Simulation summary

| formula | symmetry | case | functional | remark | result | observed |
|---|---|---|---|---|---|---|
| PbGe3 | P-4m2 | on the lattice of SnGe3 | DFT-r2SCAN | - | mean density of states in a window of roughly ±0.2 eV centred on E_F 0.057 states/eV per atom | - |
| Ba₂TcH₇ | Cm, monoclinic | +6.75% shear strain between [001] and [010] | PET-OMat-S+D3(BJ) (machine-learned potential) | without LO-TO splitting | highest phonon wavenumber at q = 0 (without LO–TO splitting) 1967 cm-1 | - |
| CsTiO₆Cl | P312, trigonal | +2.4% biaxial strain in the (0001) plane | r2SCAN+D3(BJ)-ATM | - | strain energy 13.31 meV per atom; mean biaxial stress (tension positive) 5.632 GPa | - |
| Zr2Nb2CN3 | P4mm | - | PET-OMAD-S (machine-learned potential) | without LO-TO splitting | highest phonon wavenumber at q = 0 (without LO–TO splitting) 650 cm-1 | - |
| In2PAs | P3m1 | +2.4% biaxial strain in the (0001) plane, other dimensions held | SevenNet-0 (machine-learned potential) | without LO-TO splitting | highest phonon wavenumber at q = 0 (without LO–TO splitting) 292 cm-1 | - |
| IrRuSi₂ | Pmn2₁, orthorhombic | - | DFT-HSE06 | doubtful: it includes the strain energy of another functional's geometry | formation energy from the elements -0.8 eV/atom | - |
| LiBa₂CuSb₂ | P6̄m2, hexagonal | - | DFT-r2SCAN | - | calculated band-gap energy 0.6 eV | - |
| Ca2SeH2 | I4/mmm | - | DFT-PBEsol | - | lowest Γ-point phonon frequency excluding acoustic modes (imaginary reported as negative) 121.4 cm-1; ε_∞ (isotropic average) 5.778; orientationally averaged refractive index in the long-wavelength limit 2.404; double refraction (n_e − n_o) 0.029 | - |
| rhombohedral barium bismuth oxide | - | - | DFT-r2SCAN | - | unit cell dimension a 6.196 Å; c 14.96 Å; ρ_calc 7.900 g cm⁻³; average nearest-neighbour interatomic distance 2.264 Å; shortest Bi nearest-neighbour distance 2.126 Å; maximum first-shell bond length around bismuth 2.297 Å | a = 6.179, c = 15.039 Å (diffraction); BaBiO3 (orthorhombic): density 7.88 g/cm³ |
| TaIr₂Cu | I4/mmm, tetragonal | +1.6% biaxial strain in the (001) plane, other dimensions held | DFT-HSE06 | - | lowest Γ-point phonon frequency excluding acoustic modes (imaginary reported as negative) 121.7 cm-1 | - |
| D1a WNi₄ | - | -1.2% uniaxial strain along [110] | DFT-r2SCAN | - | lowest Γ-point phonon frequency excluding acoustic modes (imaginary reported as negative) 179.9 cm-1 | - |
| LaLuS₂ | P4/mmm, tetragonal | - | SOGGA11 | without LO-TO splitting | highest phonon wavenumber at q = 0 (without LO–TO splitting) 372 cm-1 | - |
| Ag₃CuS₂ | R3̄m, rhombohedral | - | DFT-HSE06 | - | calculated smallest valence-to-conduction band gap at the same k-point 2.571 eV | Ag3CuS2 (jalpaite, I41/amd): band gap 1.05 eV (298 K, direct) |
| C40 CrSi2 | P6222 | -1.2% uniaxial strain along [0001] | DFT-PBEsol | without LO-TO splitting | highest phonon wavenumber at q = 0 (without LO–TO splitting) 493 cm-1 | unstrained CrSi2 (P6422): highest zone-centre phonon 456 cm⁻¹ (single crystal, 295 K, circularly polarised Raman) |
| ordered K₀.₅Na₀.₅CaBr₃ | R3, rhombohedral | on the lattice of KNaSr2Br6 | MACE-MPA-0+D3(BJ) (machine-learned potential) | without LO-TO splitting | highest phonon wavenumber at q = 0 (without LO–TO splitting) 179 cm-1 | - |
| chalcopyrite CdSnP2 | I-42d | - | LAK | - | calculated smallest valence-to-conduction band gap at the same k-point 1.254 eV | band gap 1.17 eV (chalcopyrite, direct, lowest interband transition A) |
| Nb2O2IBr3 | P1 | - | HSE06+D3(BJ) | - | calculated band-gap energy 1.8 eV | - |
| YRuZn | P6̄m2, hexagonal | - | BEEF-vdW | - | calculated band-gap energy 0.0 eV | - |
| ScAgSSe | R3m, rhombohedral | - | vdW-DF-cx | - | calculated band-gap energy 1.0 eV | - |
| FePd7 | Fm-3m | - | DFT-PBEsol | - | mean density of states in a window of roughly ±0.2 eV centred on E_F 1.313 states/eV per atom; near-E_F spin polarization -31.59 %; largest local spin magnetic moment μ_spin 3.380 μ_B | - |
| Nb2Pd | I4/mcm | -0.8% biaxial strain in the (001) plane | MACE-MPA-0 (machine-learned potential) | - | lowest Γ-point phonon frequency excluding acoustic modes (imaginary reported as negative) 80.26 cm-1 | - |
| L12 PtAu₃ | Pm3̄m, cubic | - | BEEF-vdW | - | lowest Γ-point phonon frequency excluding acoustic modes (imaginary reported as negative) 83.73 cm-1 | - |
| PtO | P42/mmc | - | vdW-DF3-opt1 | - | mean atomic volume 13 Å^3/atom | volume 12.34 Å³/atom (diffraction) |
| Pd2B | Pnnm | +2% uniaxial strain along [001] | DFT-PBEsol | - | lowest Γ-point phonon frequency excluding acoustic modes (imaginary reported as negative) 99.13 cm-1 | - |